DFT results

| Formula | Symmetry | Case | experiment | Theory | Remark | Result |
|---|---|---|---|---|---|---|
| Gd2Au2GaP | P-6m2, #187 | - | - | GGA-PBEsol | - | lattice constant a 4.315 angstrom; c-axis lattice parameter 7.635 angstrom; mass density 10.91 g cm⁻³; average distance from each atom to its closest neighbor 2.701 angstrom; minimum first-shell coordination distance d_min of Ga 2.491 angstrom; maximum first-shell bond length around gallium 2.491 angstrom |
| VNiSi | F-43m, #216 | - | - | GGA-PBE | - | volume 13.7 A^3/atom |
| ordered AlSe0.5S0.5 | P-6m2, #187 | - | - | GW (G₀W₀@PBE) | - | computed band gap Eg 2.21 eV |
| Co | Im-3m, #229 | - | Co (Im-3m): ordered moment 1.7 μB (film, for Co) | GGA-PBE | - | density of states N(E) averaged over approximately EF ± 0.2 eV 1.500 states/eV per atom; mean carrier speed at the Fermi energy 3.192 10⁵ m/s; spin polarization near the Fermi level -80.61 %; largest atomic spin magnetic moment 1.741 Bohr magnetons |
| hexagonal ZnSe | - | hexagonal wurtzite as starting point | volume 22.39 Å³/atom (diffraction) | vdW-DF2 | - | volume 25.1 A^3/atom |
| Cs2Pb2Cl3I3 | Pmm2, #25 | - | - | HSE06@PBE | - | computed band gap Eg 2.42 eV |
| CoAg | P-6m2, #187 | -1.2% strain applied along the [1-100] axis | - | SevenNet-0 (machine-learned potential) | - | E_strained − E_unstrained 0.965 meV/atom; uniaxial stress (+ tensile, − compressive) -1.750 GPa |
| ordered Sc0.6Al0.4N | R-3m, #166 | ε_biax = +0.8% in the (0001) plane | - | PET-OMat-S+D3(BJ) (machine-learned potential) | - | volume 10.2 A^3/atom |
| BaCaSn2O6 | P4/mmm, #123 | - | - | LDA | - | conduction-band effective mass 0.20 m₀ |
| CdGeCl6 | - | sheet | - | r²SCAN+rVV10 | - | VBM depth below vacuum 8.06 eV |
| Ta4WVC6 | P3m1 | -2.4% biaxial strain in the (0001) plane | - | GGA-PBE | - | volume 10.4 A^3/atom |
| In3As2Sb | P3m1, #156 | - | - | GGA-PBEsol | - | volume 30.3 A^3/atom |
| CrN | I4/mmm | - | CrN (fcc, Fm-3m): density 6.14 g/cm³ | GGA-PBEsol | - | lattice constant a 2.884 angstrom; c-axis lattice parameter 4.059 angstrom; mass density 6.492 g cm⁻³; average distance from each atom to its closest neighbor 2.030 angstrom; minimum first-shell coordination distance d_min of N 2.030 angstrom; maximum first-shell bond length around nitrogen 2.039 angstrom |
| Sn3GeSi2N8 | Pm, #6 | ε_biax = +0.8% in the (010) plane | - | GGA-PBE | - | E_strained − E_unstrained 1.689 meV/atom; mean biaxial stress (tension positive) 2.574 GPa |
| Ga2AlAs3 | Imm2, #44 | +3% strain applied along the [010] axis | - | GW (G₀W₀@PBE) | - | computed band gap Eg 1.47 eV |
| Ge2AsScO5 | P3m1, #156 | - | - | SCAN | - | computed band gap Eg 0.00 eV |
| Ag2CuSn | P3m1, #156 | under 2.5 GPa pressure | - | PET-OMAD-S (machine-learned potential) | - | volume 17.0 A^3/atom |
| Cd2MgSe3 | P3m1, #156 | +3% strain applied along the [1-100] axis | - | GGA-PBE | - | orientationally averaged effective hole mass (harmonic average) 0.256 m₀; uniaxial stress (+ tensile, − compressive) 1.358 GPa |
| ordered Cd0.5Hg0.5I2 | P-4m2, #115 | biaxially strained by -2.25% in the (001) plane, cell otherwise fixed | - | PBE+D3(BJ) | without LO-TO splitting | ω_max(Γ) 168 cm^-1 |
| Li2GeMoO6 | R-3 | at 4 GPa | - | rSCAN | - | orientationally averaged effective hole mass (harmonic average) 1.893 m₀ |
| InCoAu2Sn2 | Immm, #71 | - | - | LDA | - | magnetization M 0.10 μB per atom |
| Ti6VC2N5 | R3m, #160 | ε_biax = +1.5% in the (0001) plane | - | GGA-PBEsol | - | lattice strain perpendicular to the (0001) planes -0.939 % |
| Pd2Si | P63/mmc | - | Pd2Si (P-62m): formation enthalpy -240 kJ/mol (298 K) | LDA | doubtful: it includes the strain energy of another functional's geometry | E_form -0.53 eV per atom |
| Ba2LaSbO6 | C2/m, #12 | under 12 GPa pressure | - | PW91 | - | volume 15.3 A^3/atom |